## monoclinic Ni₃Sc₁₂N₁₂H₂ in P2₁/m
r2SCAN results
computed band gap: 0.00 eV

## tetragonal ordered Mg₀.₅Hg₀.₅SiAs₂ in I4̄
G0W0 with spin-orbit coupling results
computed band gap: 1.60 eV

## orthorhombic InSbS₃ in Pnma
HSEsol results
computed band gap: 2.11 eV

## orthorhombic SrWON₂ in Amm2
HSE06 results
computed band gap: 1.47 eV

## Ti2TaVC4 in R-3m, no spin
r2SCAN results
computed band gap: 0.00 eV

## rhombohedral ordered Ba₂BiCd₀.₅Zn₀.₅O₆ in R3̄m
r²SCAN+rVV10 results
computed band gap: 0.00 eV

## monoclinic (SF₃)(BF₄) in P2₁/m
r²SCAN+rVV10 results
computed band gap: 6.17 eV

## CaSiN2 in Pbca
r2SCAN results
computed band gap: 4.08 eV
lab value: optical gap 4.16 eV (orthorhombic, approximate value, diffuse reflection spectrum)

## tetragonal MgW₂O₆ in P4₂/mnm
r2SCAN results
computed band gap: 1.31 eV

## orthorhombic Mg₃H₄O in Cmcm
HSE06 results
computed band gap: 5.05 eV

## tetragonal Ag₂MgSiSe₄ in I4̄
HSE06 results
computed band gap: 2.17 eV

## monoclinic Rb₂MoO₄ in C2/m
HSE06 results
computed band gap: 5.97 eV

## triclinic Y₂Sc₂Te₃Se₂S₂ in P1̄
HSE06 results
computed band gap: 0.74 eV

## orthorhombic ordered Hg₀.₅Zn₀.₅SiAs₂ in P222₁
HSEsol results
computed band gap: 1.37 eV

## Sm4Si2O7Se3 in I41/amd
r²SCANh results
remark: 4f levels left out
computed band gap: 3.41 eV

## orthorhombic RbZnP in Cmce
r²SCAN+rVV10 results
computed band gap: 1.27 eV

## monoclinic Sn₂OIF in P2₁/c
r2SCAN results
computed band gap: 2.41 eV

## trigonal MgBe₂₅Te₂₆ in P3
r2SCAN results
computed band gap: 2.61 eV

## monoclinic ScHf₄Ir₃Pt₂Sn₂Bi₂Te in Cm
HSE06 results
computed band gap: 0.72 eV

## BiMgGaS4 in P4/nnc
HSE06 results
computed band gap: 2.27 eV

## monoclinic ordered LaGa₀.₅Al₀.₅O₃ in P2₁/c
HSE06 results
computed band gap: 5.76 eV

## alpha-As₄S₄
r²SCAN+rVV10 results
computed band gap: 1.77 eV
lab value: band gap 2.4 eV (α-realgar)

## trigonal ZnBe₃₁O₃₂ in P3m1
HSE06 results
computed band gap: 8.10 eV

## cubic ordered PbSe₀.₇₅S₀.₂₅ in Pm3̄m
HSE06 results
remark: without spin-orbit coupling
computed band gap: 0.57 eV

## cubic WRe₂Si in Fm3̄m
HSE06 results
computed band gap: 0.00 eV

## tetragonal DyCoGa₅ in P4/mmm
r2SCAN results
remark: 4f levels left out
computed band gap: 0.00 eV

## triclinic Ca₂Zr₇O₁₆ in P1
HSE06 results
computed band gap: 5.37 eV

## tetragonal Ag₂MgSiTe₄ in I4̄
HSE06 results
computed band gap: 1.75 eV

## orthorhombic Sn₂P₂S₆ in Cmc2₁
HSEsol results
computed band gap: 1.50 eV

## tetragonal FeB₂O₄ in I4̄
HSE06 results
computed band gap: 3.85 eV

## orthorhombic CdTiO₃ in Pnma
r²SCANh results
computed band gap: 3.48 eV
lab value: band gap 2.8 eV (powder, diffuse reflectance)

## tetragonal CaPd₂Cd in I4/mmm
r2SCAN results
computed band gap: 0.00 eV